Computed values

Ni2WTi3 (P4/mmm)
functional: DFT (PBEsol)
density of states within about 0.2 eV of the Fermi energy: 1.156 states/eV per atom
arithmetic mean of the Voigt and Reuss shear moduli: 56.71 GPa
polycrystalline Young's modulus (Hill): 153.8 GPa
C11: 251.1 GPa
C12: 164.3 GPa
C13: 134.0 GPa

Ga7P4As2Sb (Cm), V_Ga[0] (site 7 of 7), 42-atom cell
functional: r2SCAN meta-GGA
remark: doubtful: the moment doesn't fit the electron count, so bands are partly filled on this k-mesh
total spin magnetic moment of the cell: 1.627 μ_B
largest on-site spin moment: 0.260 μ_B

InPt4Sc3 (R-3m)
functional: r2SCAN+SOC
density of states within about 0.2 eV of the Fermi energy: 0.471 states/eV per atom

InAu2Sr (P63/mmc), V_Au[0], 32-atom cell, from the pure elements
functional: DFT (PBEsol)
formation energy E_f: 0.78 eV

BeZnTeS (Cm)
functional: DFT-LDA
remark: doubtful: it includes the strain energy of another functional's geometry
alloy formation enthalpy from the R3m parent compounds BeZnTe2 and BeZnS2: 59.99 meV per atom

MoBaF6 (R-3), Cr_Mo, 1 in 4
functional: DFT (PBEsol)
substitution energy: -0.77 eV

Sn4Cu3AuSr2 (P-4m2), V_Sr[0], 30-atom cell, from the pure elements
functional: r2SCAN meta-GGA
formation energy E_f: 3.47 eV

FeCo2Ni (P4mm), (110) surface, 3.5 Å film
functional: PBEsol+SOC
work function: 4.78 eV

Hf2RuAu6 (C2/m), (100) surface, 12.0 Å film
functional: DFT (PBEsol)
γ_surf: 1.50 J m⁻²

Mg2Sr3 (P4/mmm), V_Sr[0] (site 3 of 4), 40-atom cell, Mg-rich
functional: r2SCAN meta-GGA
formation energy E_f: 1.56 eV

MgYCuP2 (P3m1), Ag substituting for Mg, 1 in 9
functional: DFT-LDA
remark: doubtful: it includes the strain energy of another functional's geometry
substitution energy: 1.41 eV

Sn2InMg7 (I4/mmm)
functional: rev-vdW-DF2
density of states within about 0.4 eV of the Fermi energy: 0.266 states/eV per atom

AlCoCl6, Ge_Co in a sheet, 1 in 4
functional: r2SCAN meta-GGA
distance between the outermost atomic planes: 2.731 Å
⟨d⟩ from the doped site to its 6 NNs: 2.311 Å

Al2InN3 (Cc), V_N[0] (site 1 of 3), 36-atom cell, from the pure elements
functional: DFT (PBEsol)
formation energy E_f: 3.33 eV

CuIrCa4 (C2/c), Ca_Cu[0], 24-atom cell, from the pure elements
functional: mBEEF
remark: doubtful: it includes the strain energy of another functional's geometry
formation energy E_f: 2.24 eV

TiZrSi2Te2 (P4mm)
functional: r2SCAN meta-GGA
remark: doubtful: it relaxed to a cell whose proportions differ from the given one's by over 8%
B0: 42 GPa

Mo5W4 (I4/mmm), (110) slab, 6.7 Å film
functional: DFT-LDA
work function: 5.02 eV

scheelite-type scandium orthovanadate (I41/a), (001) slab, 5.3 Å film
functional: r2SCAN meta-GGA
theoretical minimum direct band gap: 3.338 eV
measured: bulk ScVO4 (I41/amd): optical gap = 3.49 eV (77 K, lowest band of the luminescence excitation spectrum)

BaMg6Zn4 (P-6m2)
functional: r2SCAN+SOC
volume per atom: 21.8 Å³ per atom

Au6La (C2/c)
functional: DFT (PBEsol)
remark: without LO-TO splitting
highest optical phonon frequency at Γ: 176 cm^-1

litharge (lead monoxide), Ir_Pb, 1 in 16
functional: DFT-LDA
remark: doubtful: differences from other cells or methods may come from unequal k-meshes, smearings or other settings
largest on-site spin moment: 0.703 μ_B

Ga2PdRhLa (I-4m2), Au_Pd, 1 in 5
functional: HSE06 hybrid DFT
density of states within about 0.4 eV of the Fermi energy: 0.468 states/eV per atom

SiP (R3m), sheet, 2 layers
functional: CHGNet 0.3.0+D3(BJ) (machine-learned potential)
cleavage energy: 0.31 J m⁻²

GaIr4Sc5 (P4/mmm)
functional: r2SCAN meta-GGA
formation energy per atom: -1.03 eV/atom

iridium dioxide (P42/mnm), C_O, 3.12% C
functional: rMS-RPBEl
density of states within about 0.4 eV of the Fermi energy: 0.462 states/eV per atom

PtIrSr2 (R3m)
functional: DFT (PBEsol)
volume per atom: 32.8 Å³ per atom

hP16-tungsten triboride (P63/mmc), W_i[0], 48-atom cell
functional: OFR2
density of states within about 0.4 eV of the Fermi energy: 0.232 states/eV per atom

Al2SiTe (I-42d), (110) surface, 10.5 Å film
functional: HISS
theoretical minimum direct band gap: 1.443 eV

Ga4AlP3Sb2 (Cm)
functional: HSE06 hybrid DFT
unit-cell edge length a: 13.45 Å
unit-cell edge length b: 4.054 Å
length of lattice vector c: 9.907 Å
density: 4.540 g/cc
average nearest-neighbor distance: 2.421 Å
β (conventional cell): 119.6 degrees

MoNiAu2 (P4mm), (110) surface, 3.9 Å film
functional: r2SCAN+rVV10
γ_surf: 1.95 J m⁻²

GaPd2La (R-3m), (11-20) slab, 6.6 Å film
functional: TM
density of states within about 0.2 eV of the Fermi energy: 0.624 states/eV per atom

R-niobia, (010) slab, 7.6 Å film
functional: HSE03
remark: doubtful: it includes the strain energy of another functional's geometry
γ_surf: 0.69 J m⁻²